formula & symmetry & functional & result & measured \\
\hline
Ag$_{2}$Gd & I4/mmm & optB86b-vdW & a-axis lattice constant 3.731 Å; unit cell dimension c 9.294 Å & a = 3.728, c = 9.296 Å (MoSi2 type, X-ray diffraction) \\
CePt & Cmcm & HSE06+D3 & a-axis lattice constant 3.831 Å; b lattice parameter 10.720 Å; unit cell dimension c 4.507 Å & a = 3.884, b = 10.845, c = 4.516 Å (diffraction, on the paper's own axes) \\
AlLa & Cmcm & DFT-PBE & a-axis lattice constant 9.488 Å; b lattice parameter 7.773 Å; unit cell dimension c 5.761 Å & - \\
fluorite-type CoSi$_{2}$ & - & AM05 & a-axis lattice constant 5.304 Å & a = 5.365 Å (cubic) \\
B1 GdN & - & DFT-r2SCAN & a-axis lattice constant 4.974 Å & a = 4.97 Å (fcc) \\
Hf$_{5}$Sn$_{3}$ & P6$_{3}$/mcm & BEEF-vdW & a-axis lattice constant 8.448 Å; unit cell dimension c 5.733 Å & a = 8.36, c = 5.71 Å (D8_8) \\
Cr2GeC MAX phase & P63/mmc & DFT-HSE06 & a-axis lattice constant 3.025 Å; unit cell dimension c 12.441 Å & a = 2.954, c = 12.107 Å (295 K, powder XRD) \\
perovskite F$_{3}$KNi & - & DFT-HSE06 & a-axis lattice constant 4.031 Å & a = 4.01 Å (cubic, single crystal, 275 K, X-ray Bond technique) \\
Mn$_{7}$O$_{12}$Si & I4$_{1}$/acd & SCAN & a-axis lattice constant 9.424 Å; unit cell dimension c 18.658 Å & a = 9.408, c = 18.668 Å (braunite) \\
H$_{9}$K$_{2}$Re & P$\bar{6}$2m & rVV10 & a-axis lattice constant 9.449 Å; unit cell dimension c 5.470 Å & a = 9.607, c = 5.508 Å (hexagonal) \\
1T-NiTe$_{2}$ & P$\bar{3}$m1 & DFT-PBE & a-axis lattice constant 3.892 Å; unit cell dimension c 5.332 Å & a = 3.869, c = 5.308 Å (melonite, cadmium iodide type) \\
rock-salt ClLi & Fm$\bar{3}$m & BLYP & a-axis lattice constant 5.231 Å & a = 5.06 Å (fcc, 0 K, extrapolated from room temperature to static limit, zero-point motion removed) \\